First-principles data

## Nb6Mn16Ge7 in Fm-3m
PBE results
lattice constant a: 11.59 Å

## hexagonal close-packed Al, +4.5% shear strain between [1-100] and [11-20]
PBEsol results
computed band gap: 0.00 eV
expt.: unstrained Al (phase not stated): band gap = 0 eV (a metal, no gap)

## Ge2Au2Te5 in P-3m1, #164
rev-vdW-DF2 results
remark: without LO-TO splitting
highest zone-center phonon: 146 cm-1

## In4GaBN6 in Cm, #8
HSE06 results
computed band gap: 1.66 eV

## 4H-Ag in P63/mmc
r2SCAN results
volume: 17.3 Å³/atom
expt.: volume = 18.04 Å³/atom (diffraction)

## ScTiN2 in P-3m1, #164
r2SCAN results
remark: doubtful: it includes the strain energy of another functional's geometry
formation energy: -2.07 eV/atom

## HfTiV2O8 in Cmm2, #35, +2% biaxial strain in the (010) plane, other dimensions held
PBEsol results
density of states within about 0.4 eV of the Fermi level: 0.371 states/eV per atom
spin polarisation near the Fermi level: 91.51 %
largest spin moment on one atom: 1.092 μB
energy relative to the unstrained cell: 14.62 meV/atom
mean in-plane stress, positive in tension: 10.94 GPa

## TaVCN in P3m1, #156
PBEsol results
remark: without LO-TO splitting
highest zone-center phonon: 713 cm-1

## GeSi5C5Sn in P3, #143
PET-OMat-S (machine-learned potential) results
elastic constant C44: 98.63 GPa
Poisson's ratio (Hill average): 0.180
Vickers hardness (empirical estimate): 19.47 GPa
longitudinal speed of sound in a polycrystal: 8.841 km/s
transverse speed of sound in a polycrystal: 5.522 km/s
elastic Debye temperature: 773.8 K

## 312 MAX phase Ti3C2Ge, at 3 GPa
PBEsol results
density of states within about 0.4 eV of the Fermi level: 0.300 states/eV per atom

## PbSrFeBiO6 in F-43m, at 4 GPa
MACE-MPA-0 (machine-learned potential) results
volume: 13.6 Å³/atom

## LiMn2Te4 in Fd-3m, #227
SevenNet-0 (machine-learned potential) results
remark: without LO-TO splitting
highest zone-center phonon: 323 cm-1

## PbSnPF in Amm2, #38, at 1 GPa
PBEsol results
lattice constant a: 3.746 Å
lattice constant b: 3.730 Å
lattice constant c: 12.46 Å
density: 7.171 g/cm³
mean distance to the nearest neighbour: 2.605 Å
shortest distance from P to its first shell of neighbours: 2.491 Å

## SnGe4Si7 in Cm, #8
PBEsol results
elastic Debye temperature: 429.2 K

## Se in P3_121, #152
vdW-DF-cx results
lowest optical phonon at the zone centre (negative if imaginary): 128.6 cm⁻¹

## Ti7C2N5 in C2/m, #12, C2/m order with 43% unlike pairs
PBE results
formation energy: -1.58 eV/atom

## GeSc4Te7 in P-3m1
LDA results
volume: 27.7 Å³/atom

## CaCoF4 in C2/c
PBE+U results
lattice constant a: 11.69 Å
lattice constant b: 5.400 Å
lattice constant c: 5.416 Å
β of the conventional cell: 114.9 °

## MnPtBi in P42/mmc
r2SCAN results
formation energy: -0.26 eV/atom

## CaZnNI in R3m, #160
r2SCAN results
electron effective mass: 0.18 m_e

## ordered InP0.5As0.5 in P-4m2, #115, +0.8% biaxial strain in the (110) plane
PBE0 results
computed smallest direct gap: 1.339 eV

## Ni2In-type MnPtGa, no spin
LDA results
remark: doubtful: it includes the strain energy of another functional's geometry
energy relative to the ferromagnetic start: 692.0 meV per Mn atom

## CoPt2Ni in P3m1
EAM (force field) results
volume: 13.0 Å³/atom

## BaSrZr2O6 in Amm2, #38
HSE06@PBE results
computed band gap: 5.16 eV